* BaN2 in I4/mmm: vdW-DF-C09 volume per atom 17.7 Å³/atom [experimental value: BaN2 (C2/c): volume = 18.37 Å³/atom (295 K, diffraction)]
* LuMgNO in Pmma: BEEF-vdW electron band mass 0.29 m0
* Al4PAsSb2 in Amm2, fixed Ga4PAsSb2 cell: r2SCANh calculated lowest direct bandgap 1.447 eV
* AgOsO4 in I-4: DFT-PBEsol (remark: doubtful) theoretical density 5.129 g/cm^3, unit-cell edge length a 6.490 Å, lattice parameter c 5.566 Å, average Os-site bond length (4 nearest neighbors) 1.754 Å